{"compound": "Hf5RuZn4", "space_group": "P4/mmm", "method": "PET-OMat-S (machine-learned potential)", "K0 [GPa]": 124}
{"compound": "AuCu2InSn4", "space_group": "No. 164", "system": "Ni_Cu center, 1 out of 8", "method": "MS-B86bl", "remark": "doubtful: it includes the strain energy of another functional's geometry", "substitutional energy [eV]": -0.52}
{"compound": "alpha-zinc orthovanadate", "system": "Cu_Zn center (site 1 of 2), 1 out of 6", "method": "DFT-HSE06", "calculated maximum gap around the Fermi energy [eV]": 3.578, "calculated highest occupied to lowest unoccupied eigenvalue gap [eV]": 3.578, "net spin magnetisation per cell [Bohr magnetons]": 1, "highest spin moment of any atom [Bohr magnetons]": 0.769, "measured": "undoped Zn3V2O8 (Cmce): band gap = 2.96 eV (powder, UV-vis absorption edge with integrating sphere)"}
{"compound": "Pd5Au2Sb", "space_group": "C2/m", "system": "neutral Sb vacancy, 32-atom cell", "method": "DFT-r2SCAN", "remark": "doubtful: the average over energy may be far from the value at the Fermi level itself, and can even change the other way", "mean density of states in a window of roughly ±0.4 eV centred on EF [states/eV per atom]": 0.616}
{"compound": "Fe4CoPdNi2", "space_group": "No. 6", "system": "neutral Vac_Ni center (site 4 of 4), 48-site supercell", "method": "DFT-PBEsol", "mean density of states in a window of roughly ±0.4 eV centred on EF [states/eV per atom]": 0.851, "spin polarization near the Fermi level [%]": -54.80, "net spin magnetisation per cell [Bohr magnetons]": 84.77, "highest spin moment of any atom [Bohr magnetons]": 2.822}
{"compound": "fcc aluminum", "system": "(001) surface plane, film thickness 12.0 Å", "method": "rSCAN", "vacuum work function [eV]": 4.39, "measured": "work function = 4.41 eV (fcc, (001) face)"}
{"compound": "BaPdS2", "space_group": "No. 63", "method": "DFT-PBEsol", "enthalpy of formation [eV per atom]": -1.29}
{"compound": "Ag2AuCu5", "space_group": "No. 65", "method": "DFT-PBEsol", "mean atomic volume [Å3/atom]": 13.6}
{"compound": "CoFCl", "space_group": "No. 11", "system": "2D slab, layer count 2", "method": "DFT (LDA)", "net magnetization [μB per atom]": 1.00}
{"compound": "α-magnesium sesquicarbide", "system": "(100) surface plane, film thickness 7.9 Å", "method": "DFT-HSE06", "calculated smallest direct gap [eV]": 1.724}
{"compound": "TaSe2", "system": "Nb substituting for Ta in a sheet, 1 in 12", "method": "DFT-r2SCAN", "remark": "doubtful: a reported test of magnetic order or of stability may not show what is said of it", "substitutional energy [eV]": -0.41}
{"compound": "NiSeS", "space_group": "No. 198", "system": "(001) surface plane, film thickness 14.2 Å", "method": "DFT-HSE06", "mean density of states in a window of roughly ±0.2 eV centred on EF [states/eV per atom]": 0.276}
{"compound": "δ′-niobium mononitride", "space_group": "No. 194", "method": "DFT-r2SCAN", "unit cell dimension a [angstrom]": 2.970, "unit-cell edge length c [angstrom]": 5.581, "measured": "a = 2.97, c = 5.55 Å (δ')"}
{"compound": "YIr2GaSi", "space_group": "No. 129", "system": "Sc_Y center, 1 out of 8", "method": "vdW-DF", "mean density of states in a window of roughly ±0.4 eV centred on EF [states/eV per atom]": 0.443}
{"compound": "Pd4Ag3Cu", "space_group": "No. 12", "system": "Ni_Pd center, 1 out of 16", "method": "SevenNet-0 (machine-learned potential)", "substitutional energy [eV]": 0.56}
{"compound": "ZrTiSe4", "space_group": "No. 10", "system": "Ga_Ti center, 1 out of 4", "method": "DFT-r2SCAN", "remark": "doubtful: it includes the strain energy of another functional's geometry", "substitutional energy [eV]": 3.35}
{"compound": "CaLaIrCu", "space_group": "No. 38", "method": "PET-OMat-S (machine-learned potential)", "enthalpy of formation [eV per atom]": -0.43}
{"compound": "Ca3Pt2Ge3", "space_group": "P21/m", "system": "neutral C interstitial, 32-atom cell, from the pure elements", "method": "PET-OMat-S (machine-learned potential)", "energy of formation [eV]": 2.40}
{"compound": "TaRhGe", "space_group": "No. 62", "system": "(010) surface plane, film thickness 7.7 Å", "method": "DFT-HSE06", "remark": "doubtful: it includes the strain energy of another functional's geometry", "E_surf [J m⁻²]": 2.67}
{"compound": "Ca2MoN3", "space_group": "No. 2", "method": "DFT-HSE06", "calculated bandgap energy [eV]": 1.86}
{"compound": "Ti2NiPtAl10", "space_group": "No. 139", "method": "MS-PBEl", "mean density of states in a window of roughly ±0.4 eV centred on EF [states/eV per atom]": 0.464}
{"compound": "shandite-type Pd3Tl2S2", "method": "DFT-r2SCAN", "enthalpy of formation [eV per atom]": -0.44}
{"compound": "Fe3Co4PdB8", "space_group": "No. 1", "method": "PET-OMat-S (machine-learned potential)", "mean atomic volume [Å3/atom]": 8.2}
{"compound": "Mn2CoSb", "space_group": "No. 216", "system": "(110) surface plane, film thickness 8.3 Å", "method": "SCAN+rVV10", "remark": "doubtful: it includes the strain energy of another functional's geometry", "E_surf [J m⁻²]": 1.38}